According to LDA, Cr3Ni2 [No. 123] (remark: doubtful: it relaxed to a cell whose proportions differ from the given one's by over 8%) has an electronic DOS in a window of about ±0.2 eV centered on the Fermi energy of 1.350 states/eV per atom, a degree of spin polarisation around EF of -0.51 %, a single-crystal elastic constant C11 of 287.4 GPa, a single-crystal elastic constant C12 of 320.6 GPa, a single-crystal elastic constant C13 of 182.1 GPa and a single-crystal elastic constant C33 of 427.9 GPa.
According to PET-OMAD-S (machine-learned potential), Ti2W3 [No. 166] has a V/N of 15.6 Å3/atom.
According to r2SCAN+D3(BJ), ZrSeTe [No. 5] has a V/N of 28.5 Å3/atom.
According to PET-OMAD-S (machine-learned potential), ScTi3Bi2P2 [P-3m1] (P3m1 order with 2% unlike pairs) (remark: doubtful: a label or description may not fit the structure that was computed) has a formation enthalpy of -0.92 eV/atom.
According to PBEsol, HgGaSbS [R3m] has a single-crystal elastic constant C44 of 21.34 GPa, a Poisson's ratio (Hill) of 0.302, a longitudinal wave speed cL in a polycrystal of 3.609 km s⁻¹, a transverse elastic wave velocity in the polycrystal of 1.920 km s⁻¹ and a Debye temperature ΘD from the average sound velocity of 212.8 K.
At the HSE06+BSE level, C8H10N2O6 [No. 1] (+2.4% uniaxial strain along [100]) shows a binding energy Eb of the lowest-energy direct exciton of 2.432 eV.
At the PBEsol level, AlGaS3 [Pmm2] shows an average electron effective mass of 0.28 m_0.
According to MACE-MPA-0 (machine-learned potential), TiNi2Si6 [No. 164] has a single-crystal elastic constant C44 of 70.26 GPa, a Poisson's ratio (Hill) of 0.303, a longitudinal wave speed cL in a polycrystal of 7.058 km s⁻¹, a transverse elastic wave velocity in the polycrystal of 3.751 km s⁻¹ and a Debye temperature ΘD from the average sound velocity of 511.9 K.
According to r2SCAN, MoIr2Co [No. 40] (+3% uniaxial strain along [100], other dimensions held) has a nearest-neighbor distance averaged over all atoms of 2.644 Å, a shortest Mo–neighbor distance in the first coordination shell of 2.615 Å and a longest Mo–X distance (X = first-shell neighbor) of 2.764 Å.
In the lab, CoB (Pnma) shows a volume of 7.86 Å³/atom (diffraction). At the MACE-MPA-0 (machine-learned potential) level, CoB [No. 194] shows a V/N of 8.2 Å3/atom.
According to r2SCAN+D3(BJ), ZrPt2Se4Te2 [No. 8] has a formation enthalpy of -0.72 eV/atom.
According to PBEsol, Hf3ZrCu4 [P4/mmm] has an electronic DOS in a window of about ±0.2 eV centered on the Fermi energy of 1.322 states/eV per atom and a degree of spin polarisation around EF of 2.74 %.
According to GLLB-SC, Al4ZrGeS10 [No. 38] (-0.5% biaxial strain in the (100) plane) has a hole conductivity effective mass (directional harmonic mean) of 0.591 m_0.
According to HSE06, Ag2YGaGeO6 [C2] (on the lattice of Ag2InGaGeO6) has a calculated bandgap of 2.77 eV.
According to rev-vdW-DF2, Hf2ZrS4Te2 [No. 156] has a V/N of 24.6 Å3/atom.
At the MACE-MPA-0 (machine-learned potential) level, MgWN2 [No. 194] (remark: without LO-TO splitting) shows a highest optical phonon frequency at Γ of 550 cm^-1.
According to PBEsol, AgBi2 [No. 164] (remark: without LO-TO splitting) has a highest optical phonon frequency at Γ of 134 cm^-1.
At the r2SCAN level, BaRhSO6 [No. 149] (+2.25% shear strain between [0001] and [11-20]) shows a net magnetic moment μ of 0.11 μB/atom.
Experiment gives unstrained CsPbBr3 (Pnma) a volume of 39.66 Å³/atom (293 K, diffraction). At the r2SCAN level, tetragonal CsPbBr3 (+1.2% biaxial strain in the (001) plane) shows a V/N of 41.5 Å3/atom.
According to BEEF-vdW, cubic Laves phase UAl2 (remark: doubtful) has a V/N of 19.4 Å3/atom.
According to HSE06, MgZnSe2 [Aem2] has a ρ of 4.167 g/cc, a nearest-neighbor distance averaged over all atoms of 2.496 Å, an a of 8.252 Å, a unit-cell edge length b of 8.233 Å and a unit-cell edge length c of 11.62 Å.
According to PBEsol, Hf2Pt2Co2ZnGa [P-4m2] (+2.25% uniaxial strain along [110], other dimensions held) has an electronic DOS in a window of about ±0.2 eV centered on the Fermi energy of 0.612 states/eV per atom, a degree of spin polarisation around EF of -14.07 %, a largest local magnetic moment (spin contribution) of 0.987 Bohr magnetons and a uniaxial normal stress (compression negative) of 3.650 GPa.
At the LDA level, CuN2 [R-3m] shows an electronic DOS in a window of about ±0.2 eV centered on the Fermi energy of 0.312 states/eV per atom and an average vF of 6.666 10⁵ m/s.
At the r2SCAN level, Ca4Au2Se [No. 11] shows a V/N of 30.6 Å3/atom.
According to PET-OMat-S (machine-learned potential), AuPbSb [No. 216] has a GH of 7.11 GPa, an aggregate Young's modulus Y (VRH) of 20.46 GPa, a single-crystal elastic constant C11 of 82.72 GPa, a single-crystal elastic constant C12 of 41.89 GPa, a single-crystal elastic constant C44 of 2.85 GPa and a Poisson's ratio (Hill) of 0.439.
At the HSE06 level, Sc5Ag4Zn [No. 123] (-1.5% uniaxial strain along [110]) (remark: doubtful) shows an E(ε) − E(0) of 1.005 meV atom⁻¹.
According to PBEsol, Co2WGe3 [No. 115] (on the lattice of Co2WSi3) has a compression modulus of 266 GPa.
At the r2SCAN level, Hf2ZrGeO8 [No. 6] shows a calculated min. direct gap of 4.619 eV.
According to HSE06, SnZn2SeS2 [No. 12] (on the lattice of SnNi2SeS2) has a calculated bandgap of 0.00 eV.
At the OFR2 level, In3Ga4AlAs8 [No. 6] shows a formation enthalpy of -0.35 eV/atom.
At the PET-OMat-S (machine-learned potential) level, Sc2Cu2GeSiSb2 [No. 115] (remark: without LO-TO splitting) shows a highest optical phonon frequency at Γ of 245 cm^-1.
Measurements on unstrained KTaO3 (Pm-3m) find a smallest direct gap of 4.15 eV (295 K, spectroscopic ellipsometry). At the DD-RSH-CAM level, perovskite KTaO3 (+2.25% shear strain between [110] and [001]) shows a calculated min. direct gap of 4.874 eV.